BeZnGe2As4 in I-42m
functional: DFT (r2SCAN)
V/N: 21.1 Å3/atom

ScAlN2 in R-3m, 5 GPa
functional: DFT (PBEsol)
remark: without LO-TO splitting
highest Γ-point phonon frequency: 698 cm⁻¹

Sn2PtS3Se3 in P3m1, -1.2% [0001] uniaxial strain
functional: r²SCAN+D3(BJ)
remark: without LO-TO splitting
highest Γ-point phonon frequency: 337 cm⁻¹

orthorhombic AgAlO2, +3.6% shear deformation between [001] and [010]
functional: hybrid DFT (HSE06)
theoretical Eg^dir: 2.649 eV

Sn2O3 in P21/c, cell parameters taken from Pb2O3
functional: hybrid DFT (HSE06)
theoretical Eg^dir: 2.306 eV

SbNO in I212121
functional: DFT (r2SCAN)
remark: without LO-TO splitting
highest Γ-point phonon frequency: 866 cm⁻¹

Zr4Cu3PdAl4 in P2/m
functional: EAM (force field)
G_Hill: 34.03 GPa
Young's modulus E in the Hill approximation: 92.97 GPa
maximum phonon frequency at Γ (simulation cell): 391.7 cm⁻¹
energy relative to the composition-weighted average of ZrCuAl and ZrPdAl in their Imma forms: 1.069 meV atom⁻¹
Poisson's ratio νH in the Hill approximation: 0.366
longitudinal acoustic velocity (polycrystalline average): 5.057 km s⁻¹

wurtzite-derived Mg2SbN3, -1.6% [001] uniaxial strain
functional: DFT (PBEsol)
lowest zone-center optical phonon frequency (negative if imaginary): 135.4 cm⁻¹
lattice thermal conductivity at room temperature, averaged over x, y and z: 36.23 W/m-K
isotopically pure lattice thermal conductivity κ_pure at room temperature, averaged over x, y and z: 37.50 W/m-K

In5As4Sb in R3m
functional: GFN1-xTB (tight binding)
V/N: 29.4 Å3/atom

Y3RuNi2 in P4/mmm
functional: hybrid DFT (HSE06)
V/N: 19.3 Å3/atom

NaGeNO in Pmmn
functional: hybrid DFT (HSE06)
lowest zone-center optical phonon frequency (negative if imaginary): -257.6 cm⁻¹

BiSeCl in P3m1
functional: PET-OMat-S+D3(BJ) (machine-learned potential)
lowest zone-center optical phonon frequency (negative if imaginary): 101.6 cm⁻¹

CdPdAu6 in I4/mmm
functional: HSEsol
remark: doubtful
density of states within about 0.2 eV of the Fermi energy: 0.272 states/eV per atom

RuB in P63/mmc
functional: RPA@r²SCAN
energy per atom referenced to the P-6m2 structure: 49.48 meV atom⁻¹

SnS2 in Fd-3m, +1.8% shear deformation between [001] and [110]
functional: DFT (PBEsol)
theoretical energy band gap: 1.01 eV
experiment: SnS2 (P-3m1): band gap = 2.1 eV (n-type)

Nb3Rh in Pm-3n, +1% uniaxial strain along [110]
functional: DFT (r2SCAN)
V/N: 17.1 Å3/atom
experiment: unstrained Nb3Rh (Pm-3n): volume = 16.73 Å³/atom (diffraction)

Ag6In in C2/m
functional: WC
density of states within about 0.2 eV of the Fermi energy: 0.281 states/eV per atom

Hf2TaMo3 in P4mm
functional: hybrid DFT (HSE06)
remark: without LO-TO splitting
highest Γ-point phonon frequency: 277 cm⁻¹

In3GaAs4 in R3m
functional: DFT (r2SCAN)
V/N: 27.1 Å3/atom

Ru4Al3Sn in Pmmm
functional: hybrid DFT (HSE06)
lowest zone-center optical phonon frequency (negative if imaginary): 106.0 cm⁻¹

TlCdRhCl6 in P312
functional: PET-OMAD-S (machine-learned potential)
elastic stiffness constant C44: 8.80 GPa
Poisson's ratio νH in the Hill approximation: 0.351
longitudinal acoustic velocity (polycrystalline average): 2.750 km s⁻¹
polycrystalline transverse sound velocity: 1.318 km s⁻¹
elastic-constant Debye temperature TD: 146.3 K

rock-salt InN, ε_biax = -2.4% in the (110) plane
functional: DFT (PBEsol)
lowest zone-center optical phonon frequency (negative if imaginary): 273.4 cm⁻¹

Li2TlPO4 in I-42m
functional: SevenNet-0 (machine-learned potential)
V/N: 13.1 Å3/atom

CoPt in Pmma
functional: MACE-MPA-0 (machine-learned potential)
remark: not the ground state
formation energy per atom: -0.08 eV/atom
experiment: CoPt (P4/mmm): formation enthalpy = -0.13 eV/atom (thermochemical compilation)